{"compound": "Zn2SeTe", "space_group": "R3m", "system": "at 3 GPa", "method": "Stillinger-Weber (force field)", "volume [Å³ per atom]": 25}
{"compound": "SiGeO4", "space_group": "Cmmm", "system": "-1.5% uniaxial strain along [001]", "method": "rigid-ion Morse (force field)", "volume [Å³ per atom]": 9}
{"compound": "WMoS2Se2", "space_group": "P-6m2", "system": "+1% uniaxial strain along [1-100], other dimensions held", "method": "PBE", "electron band mass [mₑ]": 0.62}
{"compound": "GdScTe2", "space_group": "R-3m", "system": "-0.8% uniaxial strain along [1-100]", "method": "PBEsol", "magnetization M [μB per atom]": 1.7}
{"compound": "AgBiNb2O6", "space_group": "Pmm2", "method": "PBEsol", "remark": "doubtful: the gap is so narrow that the bands may be inverted", "electron band mass [mₑ]": 0.45}
{"compound": "α-SnSe", "space_group": "Pnma", "system": "-2.4% biaxial strain in the (100) plane", "method": "rev-vdW-DF2", "maximum first-shell bond length around tin [Å]": 2.814, "(100) out-of-plane strain [%]": 1.084}
{"compound": "HfGeTi2O8", "space_group": "Pmm2", "system": "-3% biaxial strain in the (001) plane, other dimensions held", "method": "r²SCAN+rVV10", "electron band mass [mₑ]": 3.17}
{"compound": "sulfur", "space_group": "P3_221", "method": "r2SCAN", "remark": "doubtful: it relaxed to a cell whose proportions differ from the given one's by over 8%", "Voigt–Reuss–Hill shear modulus [GPa]": 6.48, "modulus of elasticity (Hill average) [GPa]": 16.49, "elastic stiffness constant C11 [GPa]": 8.14, "elastic stiffness constant C12 [GPa]": 3.21, "elastic stiffness constant C13 [GPa]": 5.58, "experiment": "S (Fddd): Young's modulus = 19.4 GPa; S (orthorhombic, Fddd): shear modulus = 5.3 GPa (single crystal, 298 K, isotropic average)"}
{"compound": "PbHgTe2", "space_group": "P3m1", "method": "r²SCAN+D3(BJ)", "remark": "doubtful", "crystallographic density Dx [g/cc]": 7.183}
{"compound": "indium antimonide", "space_group": "F-43m", "system": "on the lattice of GaSb", "method": "PBE", "Voigt–Reuss–Hill shear modulus [GPa]": 18.40, "modulus of elasticity (Hill average) [GPa]": 51.54, "elastic stiffness constant C11 [GPa]": 100.8, "elastic stiffness constant C12 [GPa]": 78.75, "elastic stiffness constant C44 [GPa]": 25.91, "experiment": "unstrained InSb (F-43m): shear modulus = 22.1 GPa (isotropic average of measured elastic constants); unstrained InSb (ZnS type, F-43m): C11 = 67.2 GPa (single crystal, adiabatic); unstrained InSb (cubic, F-43m): C44 = 30.2 GPa (single crystal, 298 K); unstrained InSb (zincblende, F-43m): Young's modulus = 61.9 GPa (isotropic polycrystal average), C12 = 36.7 GPa (298 K)"}
{"compound": "Mg2ZnO3", "space_group": "Immm", "method": "PBE", "electron band mass [mₑ]": 0.30}
{"compound": "hafnium carbide", "space_group": "Fm-3m", "system": "on the lattice of TaC", "method": "optB88-vdW", "DOS within ~0.2 eV of EF [states/eV per atom]": 0.132, "Voigt–Reuss–Hill shear modulus [GPa]": 242.7, "modulus of elasticity (Hill average) [GPa]": 598.4, "elastic stiffness constant C11 [GPa]": 806.1, "elastic stiffness constant C12 [GPa]": 156.3, "elastic stiffness constant C44 [GPa]": 199.4, "experiment": "unstrained HfC (B1 NaCl, Fm-3m): Young's modulus = 461 GPa (298 K), C11 = 500 GPa (298 K), C12 = 114 GPa (298 K); unstrained HfC (Fm-3m): C44 = 180 GPa; unstrained HfC (rock salt, Fm-3m): shear modulus = 179 GPa"}